First-principles data

## Cr3Nb3C4 (P-3m1, #164), at 5 GPa
GGA-PBEsol results
remark: doubtful
lattice constant a: 3.014 Å
lattice constant c: 14.04 Å
density: 7.254 g/cm³
mean distance to the nearest neighbour: 2.048 Å

## Y5Co5Ga (Cmcm, #63)
GGA-PBE results
lattice constant a: 4.057 Å
lattice constant b: 10.17 Å
lattice constant c: 20.50 Å
experimental value: a = 4.123, b = 10.289, c = 20.539 Å (diffraction, on the paper's own axes)

## RuCoNiSi6 (I4mm, #107), at 4.5 GPa
r²SCAN results
lattice constant a: 3.741 Å
lattice constant c: 16.79 Å
density: 5.472 g/cm³
mean distance to the nearest neighbour: 2.302 Å

## hexagonal Rb3Sb (P6_3/mmc, #194)
GGA-PBEsol results
lattice constant a: 6.288 Å
lattice constant c: 11.13 Å
density: 3.295 g/cm³
mean distance to the nearest neighbour: 3.663 Å
shortest distance from Rb to its first shell of neighbours: 3.630 Å
longest distance from Rb to its first shell of neighbours: 4.084 Å
experimental value: a = 6.29, c = 11.17 Å (Na3As type); Rb3Sb (cubic): density 3.64 g/cm³ (X-ray density)